formula, space group, theory, result, lab value
Al2(N3)3N, #166, DFT-r2SCAN, net magnetic moment μ 0.0 μB per atom, -
Al5BiP4, #29, r2SCAN+rVV10, volume per atom 22 Å3/atom, -
Nb5Fe3, #65, DFT-r2SCAN, net magnetic moment μ 0.5 μB per atom, -
Co2Al2S5, #119, r2SCAN+rVV10, net magnetic moment μ 0.0 μB per atom, -
YGe3N5, Pna21, DFT-r2SCAN, theoretical energy gap 2.9 eV, -
BeH(BH4), #82, DFT-r2SCAN, net magnetic moment μ 0.0 μB per atom, -
Sr3O2(SO4), #141, DFT-r2SCAN, density 3.21 g/cm3; decomposition energy (negative if stable) 263 meV per atom; E_coh per atom 4.92 eV atom⁻¹, -
BaTi5GaN2, #2, "the learned potential PET-MAD, at its own relaxed structure and not DFT's", "equilibrium volume predicted by a machine-learned interatomic potential 20.85 Å3/atom; MLIP formation energy (MLIP-relaxed structures) -1.028 eV atom⁻¹; ML-potential decomposition energy (negative if stable, all structures relaxed with the same potential) 111 meV per atom", -
LiFeSe2, I-42d, r2SCAN+rVV10, heat of formation -0.8 eV atom⁻¹, -
NdCrAsO, #129, DFT-r2SCAN, volume per atom 18 Å3/atom, "volume = 17.49 Å³/atom (300 K, diffraction)"
PtAu2O5, #65, DFT-r2SCAN, net magnetic moment μ 0.0 μB per atom, -
BaZn2S3, #60, DFT-r2SCAN, net magnetic moment μ 0.0 μB per atom, -